DFT results

LiBaBr3 (lithium barium bromide) (Cmcm) (temperature: 300) was studied in self-consistent phonons (a learned potential corrected by PBEsol, on DFT's structure as the potential relaxed it when warm), where its lowest static phonon frequency in the supercell at 300 K from SCPH with a PBEsol-corrected machine-learning potential equals 23 cm-1, its static ω_min of the cell-doubling modes (SCPH, 300 K, PBEsol-corrected potential) equals 26 cm-1, its lowest static ω_opt(Γ) (SCPH, 300 K, PBEsol-corrected potential) equals 46 cm-1, its anharmonicity metric σ_A (SCPH, T = 300 K, relaxed with an MLFF corrected to the PBEsol level) equals 0.44, its atomic volume at 300 K from SCPH with a PBEsol-corrected machine-learning potential equals 28.73 Å³ per atom and its lattice vibrational contribution to the free energy at 300 K within SCPH on a PBEsol-corrected potential equals -58.9 meV atom⁻¹.

Na5LiBi2 (R-3m) (temperature: 300) was studied in self-consistent phonons (a learned potential corrected by PBEsol, on DFT's structure as the potential relaxed it when warm), where its lowest static phonon frequency in the supercell at 300 K from SCPH with a PBEsol-corrected machine-learning potential equals -14 cm-1, its static ω_min of the cell-doubling modes (SCPH, 300 K, PBEsol-corrected potential) equals 6 cm-1, its lowest static ω_opt(Γ) (SCPH, 300 K, PBEsol-corrected potential) equals 34 cm-1, its anharmonicity metric σ_A (SCPH, T = 300 K, relaxed with an MLFF corrected to the PBEsol level) equals 0.51 and its atomic volume at 300 K from SCPH with a PBEsol-corrected machine-learning potential equals 27.56 Å³ per atom.

Within self-consistent phonons (a learned potential corrected by PBEsol, on DFT's structure as the potential relaxed it when warm), the Li-Pd compound Li2Pd (P6/mmm) (temperature: 300) is found to have a lowest static phonon frequency in the supercell at 300 K from SCPH with a PBEsol-corrected machine-learning potential of -58 cm-1, a static ω_min of the cell-doubling modes (SCPH, 300 K, PBEsol-corrected potential) of 42 cm-1, a lowest static ω_opt(Γ) (SCPH, 300 K, PBEsol-corrected potential) of -58 cm-1, a σ^A (300 K, SCPH, PBEsol-corrected MLIP) of 0.32 and an atomic volume at 300 K from SCPH with a PBEsol-corrected machine-learning potential of 13.95 Å³ per atom. Experimentally, Li2Pd (P6/mmm) has a volume of 14.02 Å³/atom (diffraction).

KF3 (potassium fluoride) (Pnnm) (temperature: 300) was studied in self-consistent phonons (a learned potential corrected by PBEsol, on DFT's structure as the potential relaxed it when warm), where its lowest static phonon frequency in the supercell at 300 K from SCPH with a PBEsol-corrected machine-learning potential equals 20 cm-1, its static ω_min of the cell-doubling modes (SCPH, 300 K, PBEsol-corrected potential) equals 23 cm-1, its lowest static ω_opt(Γ) (SCPH, 300 K, PBEsol-corrected potential) equals 50 cm-1, its lowest static ω_opt(Γ) if that mode is polar (SCPH, 300 K, PBEsol-corrected potential) equals 50 cm-1, its anharmonicity metric σ_A (SCPH, T = 300 K, relaxed with an MLFF corrected to the PBEsol level) equals 0.48 and its lattice vibrational contribution to the free energy at 300 K within SCPH on a PBEsol-corrected potential equals -21.4 meV atom⁻¹.

the Pb-Sn compound Pb2Sn (P-3m1) (temperature: 300) was studied in self-consistent phonons (a learned potential corrected by PBEsol, on DFT's structure as the potential relaxed it when warm), where its lowest static phonon frequency in the supercell at 300 K from SCPH with a PBEsol-corrected machine-learning potential equals 12 cm-1, its static ω_min of the cell-doubling modes (SCPH, 300 K, PBEsol-corrected potential) equals 15 cm-1, its lowest static ω_opt(Γ) (SCPH, 300 K, PBEsol-corrected potential) equals 23 cm-1, its σ^A (300 K, SCPH, PBEsol-corrected MLIP) equals 0.41, its atomic volume at 300 K from SCPH with a PBEsol-corrected machine-learning potential equals 29.54 Å³ per atom and its lattice vibrational contribution to the free energy at 300 K within SCPH on a PBEsol-corrected potential equals -109.1 meV atom⁻¹.